Simulation summary

batisite (Na₂BaTi₂Si₄O₁₄) [Ima2] / r2SCAN meta-GGA / average volume per atom: 12.8 Å³/atom [experimental value: volume 12.68 Å³/atom (diffraction)]
Hf₂ZrPd₄As₄ [Pm] / r2SCAN meta-GGA / average volume per atom: 18.0 Å³/atom
Ca(NH₃)(H₅BN)₂ [P2₁/c] / r²SCAN+rVV10 / average volume per atom: 8.2 Å³/atom [experimental value: volume 8.99 Å³/atom (298 K, diffraction)]
La₂Ag₁₂Al₅ [R3̄m] / r2SCAN meta-GGA / average volume per atom: 19.0 Å³/atom
HfFeSb [P6̄2m] / r2SCAN meta-GGA / average volume per atom: 18.2 Å³/atom
Rb₂BeSnTe₄ [Fddd] / r²SCAN+rVV10 / average volume per atom: 37.8 Å³/atom
Ni₂Rh₂Ir [R3̄m] / r2SCAN meta-GGA / average volume per atom: 12.8 Å³/atom
ZrPd2Si2 [Cmc21] / r2SCAN meta-GGA / average volume per atom: 15.8 Å³/atom
SrAlSn [P6₃/mmc] / r2SCAN meta-GGA / average volume per atom: 28.8 Å³/atom
Hf₃Mo₂Ga₃ [P6₃/mcm] / r2SCAN meta-GGA / average volume per atom: 17.5 Å³/atom
YMgRh2Ge2 [P-3m1] / r2SCAN meta-GGA / average volume per atom: 17.4 Å³/atom
RbTl₂CuCl₅ [I4/mcm] / r²SCAN+rVV10 / average volume per atom: 26.8 Å³/atom